Task: estimate the DFT (LDA) result for a (100)-oriented surface of ordered Sn0.25Si0.75 (space group Pmn21, #31) (4.0-Å-thick slab passivated with hydrogen).
Answer: electron affinity (EA) 3.06 eV

Q: What does optB86b-vdW give for a sheet of BiSbTe3 (space group R3m) (3 layers) (remark: doubtful)?
A: The electron affinity (EA) is 4.51 eV.

Task: estimate the DFT-PBEsol result for the (111) surface of PbF2 (space group Fm-3m) (10.2 Å film).
Answer: electron affinity (EA) 2.44 eV

Task: estimate the DFT-PBEsol result for the (110) surface of HfTiO4 (space group Pmc21) (7.1 Å film).
Answer: electron affinity (EA) 4.01 eV

Q: What does PW91 give for a (010)-oriented surface of YSc2In2N5 (space group Imm2, #44) (film 6.9 angstroms in thickness)?
A: The electron affinity (EA) is 3.08 eV.

Q: What does PBE0@PBE give for a (110)-oriented surface of indium(III) phosphide (InP) (film 12.6 angstroms in thickness)?
A: The electron affinity (EA) is 3.71 eV.
In experiments on it, the electron affinity is 4.4 eV ((110) face, derived from the photoelectric threshold).

Task: estimate the PBE+D3(BJ) result for a (11-20)-oriented surface of ordered InP0.5As0.5 (space group R3m, #160) (film 6.3 angstroms in thickness).
Answer: electron affinity (EA) 4.45 eV

Q: What does DFT-PBEsol give for the (110) surface of Y2Sc3N5 (space group I4/mmm) (4.7 Å film)?
A: The electron affinity (EA) is 2.66 eV.